Computed values

* Bi2O2Se [I4/mmm], uniaxial [001] strain of +4.5%, laterally clamped: GGA-PBEsol computed smallest direct gap 1.378 eV
* Cd5Zn2S7 [R3m]: DFT-LDA volume per atom 22.7 Å3/atom
* galena (PbS) [Fm-3m], ε_[111] = +1.2%, uniaxial: GGA-PBEsol volume per atom 25.7 Å3/atom; vs experimental value: unstrained PbS (Fm-3m): volume = 26.06 Å³/atom (250 K, diffraction)
* PbGeBi2 [R3m]: PET-MAD-S 1.6 (machine-learned potential) (remark: doubtful: it relaxed to a cell whose proportions differ from the given one's by over 8%) enthalpy of formation 0.24 eV/atom
* zinc-blende VN: PET-OMAD-S (machine-learned potential) energy relative to the rock-salt phase 199.3 meV per atom
* Ti3Co3Ge2Si [P-6], +1% (0001) biaxial strain: GGA-PBE density of states N(E) averaged over approximately E_F ± 0.2 eV 0.835 states/eV per atom, strain energy per atom 2.247 meV per atom, mean biaxial stress (tension positive) 2.457 GPa
* ordered PbZr0.5Ti0.5O3 [Pmm2], -0.5% (001) biaxial strain: GGA-PBEsol volume per atom 13.6 Å3/atom
* TaSi3C4 [P3m1]: TPSS (remark: doubtful: it includes the strain energy of another functional's geometry) enthalpy of formation -0.14 eV/atom